Calculated properties

At the DFT (r2SCAN) level, YRhSi (space group #62) (remark: without LO-TO splitting) shows a highest-frequency Γ mode without LO–TO splitting of 335 cm-1.
According to r2SCAN+rVV10, V$_2$O$_5$ (space group #63) (remark: without LO-TO splitting) has a highest-frequency Γ mode without LO–TO splitting of 1097 cm-1. When V2O5 (layered V2O5 (PDF 41-1426), Pmmn) is measured, the highest zone-centre phonon is 996 cm⁻¹ (powder, operando Raman spectroscopy).
At the r2SCAN+U level, Ba$_2$W$_3$O$_{10}$ (space group #12) (remark: without LO-TO splitting) shows a highest-frequency Γ mode without LO–TO splitting of 901 cm-1.
At the DFT (r2SCAN) level, Ca$_2$(CN$_2$)F$_2$ (space group #164) (remark: without LO-TO splitting) shows a highest-frequency Γ mode without LO–TO splitting of 2151 cm-1.